First-principles data

Crystal & Symmetry & System & Theory & Theoretical energy band gap [eV] & lab value \\
\hline
wurtzite CdSe & P6$_3$mc, No. 186 & shear strain of +0.75% between the [11-20] and [1-100] directions & HSEsol & 1.6 & CdSe (P63mc): band gap 1.75 eV (n-type) \\
SnSi$_2$O$_6$ & C222, No. 21 & uniaxial [010] strain of +2.4% & HSE06@PBE & 5.1 & - \\
ordered CoGe$_{0.5}$Si$_{0.5}$ & P2$_1$, No. 4 & uniaxial [001] strain of -1.5% & revPBE & 0.0 & - \\
ordered Sn$_{0.1875}$Si$_{0.3125}$Ge$_{0.5}$ & Cm, No. 8 & Cm configuration, 29% heteroatomic pairs & revTPSS & 0.0 & - \\
ordered Mg$_{0.5}$Zn$_{0.5}$Cl$_2$ & P-4m2, No. 115 & - & GW (G0W0 from PBE) & 6.7 & - \\
ordered Hf$_{0.5}$Ti$_{0.5}$N & P-6m2, No. 187 & - & HSE06 & 0.0 & - \\
Sc3GaB & Pm-3m & at 6 GPa & PBEsol & 0.0 & - \\
Nb & - & - & r2SCAN+D3(BJ) & 0.0 & band gap 0 eV (a metal, no gap) \\
In$_2$Al$_3$P$_3$As$_2$ & R3m, No. 160 & biaxially strained by +2.4% in the (0001) plane & HSE06+D3(BJ) & 2.0 & - \\
YHo$_3$N$_4$ & Pm-3m, No. 221 & - & HSE06+D3(BJ) & 0.6 & - \\
TiCoSi & P-62m, No. 189 & - & optB88-vdW & 0.0 & - \\
BaPbPBr & Pmm2 & - & HSE06 & 0.7 & - \\
ordered MgBr$_{0.5}$Cl$_{1.5}$ & P-1, No. 2 & - & HSE06@PBE & 6.3 & - \\
La$_2$Ti$_2$O$_7$ & Cmc2$_1$, No. 36 & -3.6% uniaxial deformation along [010], cell otherwise fixed & PBEsol & 2.8 & La2Ti2O7 (P21): optical gap 4.05 eV (from a Tauc plot, at an unstated temperature, by diffuse reflectance, on a powder) \\
ordered NiSi$_{0.75}$Ge$_{0.25}$ & Pm, No. 6 & biaxially strained by -3.6% in the (010) plane & r2SCAN & 0.0 & - \\
LuInGa$_2$O$_6$ & Cm, No. 8 & - & HSE06 & 3.5 & - \\